CsRbGeCl4 (I4mm), under uniaxial strain of +2% in the [110] direction, other dimensions fixed / DFT-LDA / calculated smallest direct gap: 1.181 eV
Y2SSe2 (R-3m), using the Bi2SSe2 cell parameters / r²SCAN / calculated smallest direct gap: 2.590 eV
ZnCdSSe (Cm) / HISS / calculated smallest direct gap: 2.554 eV [expt.: Cd0.5Zn0.5S0.5Se0.5 (wurtzite, P63mc): band gap 2.45 eV (film, 300 K, optical transmission)]
AlB4N5 (I-4m2), at p = 10 GPa / HSE / calculated smallest direct gap: 5.121 eV
HfZrSi2O8 (I-4), -2.4% biaxial strain parallel to (001) / AM05 / calculated smallest direct gap: 4.665 eV
SrAlSnH (P3m1) / DSH / calculated smallest direct gap: 1.603 eV
ZnO / HSE / calculated smallest direct gap: 2.512 eV [expt.: band gap 3.3 eV (hexagonal)]
K4SiGeP4 (I222), +2% uniaxial strain along [001], other dimensions held / HSE / calculated smallest direct gap: 2.270 eV
CdAl2O4 (Pnma) / GGA-PBEsol / calculated smallest direct gap: 2.712 eV
YBrCl2 (P1) / r2SCAN+D3(BJ) / calculated smallest direct gap: 4.661 eV
CaMg2N2 (P-3m1), -0.75% uniaxial strain parallel to [0001] / GLLB-SC / calculated smallest direct gap: 4.277 eV [expt.: unstrained CaMg2N2 (trigonal P-3m1): band gap 3.2 eV (powder, 300 K, diffuse reflectance)]
KSrCO3F (P-6m2) / GW (G0W0@PBE) / calculated smallest direct gap: 6.758 eV [expt.: optical gap 6.36 eV (single crystal, UV transmission cut-off wavelength)]
Na3PO4 (I-42m) / HSE / calculated smallest direct gap: 5.825 eV
CdZn3Hg2S5Se (Cm), +1.2% biaxial strain parallel to (001) / r²SCAN / calculated smallest direct gap: 0.840 eV
Al3PSb2 (Imm2), +4.5% biaxial strain parallel to (001) / r²SCAN / calculated smallest direct gap: 1.188 eV
SiO2 (P2_1/c), -2.4% biaxial strain parallel to (001), zero out-of-plane strain / HSE / calculated smallest direct gap: 7.675 eV [expt.: unstrained SiO2 (P42/mnm): optical gap 8.75 eV (single crystal, 290 K, optical absorption threshold)]
Cd2GeSiP4 (I-4), on the lattice of Cd2GeSiAs4 / HSE / calculated smallest direct gap: 1.351 eV
Cd3ZnTe4 (P-4m2) / TPSS / calculated smallest direct gap: 1.030 eV
GaAl3As3Sb (P3m1) / HSE / calculated smallest direct gap: 0.888 eV
Ba2AlNbO6 (Fm-3m) / DSH / calculated smallest direct gap: 5.597 eV
KYTe2 (P-3m1) / HSE / calculated smallest direct gap: 2.631 eV
half-Heusler NbRuSb (F-43m) / HSE / calculated smallest direct gap: 2.362 eV
CaMgGe (P4/nmm) / HSE / calculated smallest direct gap: 0.554 eV / shear modulus (Hill average): 38.57 GPa / Young's modulus (Hill average): 91.47 GPa / elastic constant C11: 110.8 GPa / elastic constant C12: 6.93 GPa / elastic constant C13: 27.93 GPa
KAuS3 (C2/c) / HSE / calculated smallest direct gap: 2.990 eV